{"formula": "Mg3WN4", "sg": "C2/m", "case": "(001) plane strained biaxially by +0.5%", "xc": "RS-DDH", "calculated band gap [eV]": 3.39}
{"formula": "Sb2STe2", "sg": "C2/m", "case": "cell parameters taken from In2STe2", "xc": "r²SCAN+D3(BJ)", "calculated band gap [eV]": 0.00}
{"formula": "Cu2CdHfSe4", "sg": "P1", "xc": "GW (G0W0@r²SCAN)", "calculated band gap [eV]": 0.58}
{"formula": "tetragonal lanthanum vanadate", "case": "+2% [100] uniaxial strain", "experiment": "unstrained LaVO4 (monoclinic monazite, P21/c): band gap 3.4 eV (powder, 300 K, diffuse reflectance)", "xc": "TPSS", "calculated band gap [eV]": 3.19}
{"formula": "cubic lanthanum titanium trioxide", "case": "at a pressure of 4 GPa", "experiment": "LaTiO3 (phase not stated) at ambient pressure: band gap 0.2 eV (antiferromagnetic insulating state, below 125 K)", "xc": "r²SCAN", "calculated band gap [eV]": 0.00}
{"formula": "LaSF", "sg": "P63/mmc", "experiment": "LaSF (tetragonal, PbFCl type, P4/nmm): optical gap 3.0 eV (diffuse reflectance)", "xc": "AM05", "calculated band gap [eV]": 1.75}
{"formula": "Zn3InBiSe6", "sg": "R3", "case": "on the lattice of Zn3TlInSe6", "xc": "LDA", "calculated band gap [eV]": 0.97}
{"formula": "MgLaAu2Zn2", "sg": "C2/m", "xc": "LDA", "calculated band gap [eV]": 0.00}
{"formula": "Ga2Al2AsSb3", "sg": "Pmm2", "case": "Pm ordered phase", "xc": "HSE", "calculated band gap [eV]": 0.92}
{"formula": "BaTlO6I", "sg": "P312", "xc": "r²SCAN", "calculated band gap [eV]": 2.21}
{"formula": "tetragonal molybdenum monoboride", "case": "at a pressure of 10 GPa", "experiment": "MoB (α, I41/amd) at ambient pressure: band gap 0 eV (metallic, no gap)", "xc": "WC", "calculated band gap [eV]": 0.00}
{"formula": "TiZr3S4Se4", "sg": "P3m1", "case": "+0.5% uniaxial strain along [1-100]", "xc": "vdW-DF", "calculated band gap [eV]": 0.31}